With r2SCAN, we obtain for SnGeSi6 [R3m] (remark: without LO-TO splitting) an ω_max(Γ) of 482 cm^-1.
Calculations on LiCo6Ge3Si3 [#187] (P = 3 GPa) with PBE (remark: doubtful: the average over energy may be far from the value at the Fermi level itself, and can even change the other way) yield a DOS near EF (about ±0.4 eV) of 0.576 states/eV per atom.
With PBE, we obtain for alpha-Si3N4 [#159] a calculated Eg^dir of 4.719 eV. Measurements on Si3N4 (P31c) find an optical gap of 5.6 eV (powder, diffuse reflectance edge).
Calculations on ordered Zr0.5Ti0.5S2 [#164] (+2.4% isotropic strain within the (0001) plane) with PBE+D3(BJ) yield a lattice parameter along the a axis of 3.593 angstrom, a lattice parameter c of 11.12 angstrom, a density ρ of 3.571 g/cm3, a mean nearest-neighbour distance of 2.506 angstrom, a distance from sulfur to the closest atom in its first coordination shell of 2.463 angstrom and a largest S–ligand distance in the first coordination shell of 2.549 angstrom.
Calculations on In2YAlN4 [#40] with PBEsol (remark: doubtful: it relaxed to a cell whose proportions differ from the given one's by over 8%) yield a harmonic average of the effective mass of holes over crystal directions of 3.369 m_0 and an energy relative to the I-4 ordering of 10.45 meV per atom.
With rev-vdW-DF2, we obtain for VReS2Te2 [#187] a V/N of 20 A^3/atom.
Calculations on Hf3InN4 [#221] with PET-OMAD-S (machine-learned potential) yield a formation energy of -1.3 eV per atom.
Calculations on GeSiO4 [I41/amd] (on the lattice of HfSiO4) with r2SCAN yield a harmonic average of the effective mass of holes over crystal directions of 2.280 m_0.
With PW91, we obtain for Fe2Co2Pd3Ni [#10] (-1.6% isotropic strain within the (001) plane) a V/N of 13 A^3/atom.
With SevenNet-l3i5 (machine-learned potential), we obtain for Y3InGaN5 [#160] a V/N of 13 A^3/atom.
With optB88-vdW, we obtain for ordered W0.5Mo0.5O3 [#74] (P = 4 GPa) (remark: doubtful: the gap is so narrow that the bands may be crossed or inverted) a calculated Eg^dir of 0.118 eV.
Calculations on In2AlN3 [#156] (+1% isotropic strain within the (0001) plane) with MACE-MPA-0+D3(BJ) (machine-learned potential) yield a V/N of 14 A^3/atom.
Calculations on Ba2NbZrO6 [P4/mmm] with SCAN yield a total density of states (TDOS) at EF of 0.229 states/eV per atom.
With r2SCAN, we obtain for HfNbMo2 [#10] a DOS near EF (about ±0.2 eV) of 0.989 states/eV per atom and a mean magnitude of the group velocity on the Fermi surface of 4.538 10⁵ m/s.
Calculations on TiVO4 [#113] (uniaxial strain ε = -1.5% along [110]) with PBEsol yield a lattice parameter along the a axis of 4.526 angstrom, a lattice parameter c of 5.808 angstrom, a density ρ of 4.545 g/cm3, a mean nearest-neighbour distance of 1.876 angstrom, a distance from vanadium to the closest atom in its first coordination shell of 1.823 angstrom and a largest V–ligand distance in the first coordination shell of 1.987 angstrom.
Calculations on Pt2NiGe2 [#38] (uniaxial strain ε = +1% along [100]) with PBE yield a DOS near EF (about ±0.2 eV) of 0.430 states/eV per atom, a strain energy Es of 0.512 meV per atom and a uniaxial stress (+ tensile, − compressive) of 1.018 GPa.
With PBEsol, we obtain for LuH3O3 [#173] (-1.5% isotropic strain within the (11-20) plane) a harmonic average of the effective mass of holes over crystal directions of 1.072 m_0, a strain energy Es of 2.043 meV per atom and an average in-plane normal stress (+ tensile, − compressive) of -2.319 GPa.
Calculations on a free-standing 2D crystal of HgBr2 with PBE yield an electron band mass of 0.56 m_0.
Calculations on MoFe2B4 [#71] (uniaxial strain ε = +0.75% along [001]) with LAK (remark: doubtful: the cells may be in different spin or electronic states, so their differences needn't come from the stated change) yield a total magnetic moment per atom of 0.5 μB per atom.
With GW (G0W0@PBE), we obtain for 2H-WTe2 [#194] a calculated Eg^dir of 1.449 eV.
Calculations on Zn6STe5 [#8] (+2% (010) biaxial strain, out-of-plane dimension fixed) with Stillinger-Weber (force field) yield a strain energy Es of 9.566 meV per atom and an average in-plane normal stress (+ tensile, − compressive) of 2.748 GPa.
Calculations on Be9V6Mn6Cu8 [#225] with PBE yield a lattice parameter along the a axis of 11.01 angstrom.
With r2SCAN, we obtain for Na2TaNbO6 [#225] (remark: doubtful) an electron band mass of 0.43 m_0.
Calculations on fluorite-type LaH2 (uniaxial strain ε = +0.75% along [001]) with PET-OMAD-S (machine-learned potential) (remark: without LO-TO splitting) yield an ω_max(Γ) of 821 cm^-1.
Calculations on 1T-TiSe2 [P-3m1] (at 1.5 GPa) with optB88-vdW yield a DOS near EF (about ±0.2 eV) of 0.321 states/eV per atom and a mean magnitude of the group velocity on the Fermi surface of 3.490 10⁵ m/s.
With GFN1-xTB (tight binding), we obtain for InGaN2 [Cm] (+2.4% biaxial strain in the (010) plane, other dimensions held) a strain energy Es of 10.55 meV per atom and an average in-plane normal stress (+ tensile, − compressive) of 4.489 GPa.
With LDA, we obtain for ScInGa2O6 [#146] (remark: doubtful) a harmonic average of the effective mass of holes over crystal directions of 1.874 m_0.
With TPSS, we obtain for AlAs a Poisson's ratio (Voigt–Reuss–Hill average) of 0.257, a HV (empirical estimate) of 6.174 GPa, a longitudinal wave speed cL in a polycrystal of 5.863 km s⁻¹, a polycrystalline transverse sound velocity of 3.352 km s⁻¹ and a θD from elastic constants of 388.5 K. In the lab, it shows a Poisson's ratio of 0.3 (zincblende), a Vickers hardness of 5 GPa (zincblende), a longitudinal speed of sound of 5.7 km/s (approximate, derived from GaAs/AlAs superlattice line frequencies with elastic model, along growth axis, Raman folded acoustic phonons) and a Debye temperature of 417 K (sphalerite).
Calculations on Cs2Bi2Ni2O7 [#164] with PBE+U yield a V/N of 22 A^3/atom.
With LDA, we obtain for Ru4Pt2NiAl7 [#99] (P = 8 GPa) a DOS near EF (about ±0.4 eV) of 0.428 states/eV per atom.
With rVV10, we obtain for CuSb2GaSe5 [#156] a DOS near EF (about ±0.2 eV) of 0.228 states/eV per atom.
Calculations on HfNbTiN3 [P3m1] with PBEsol yield a V/N of 10 A^3/atom.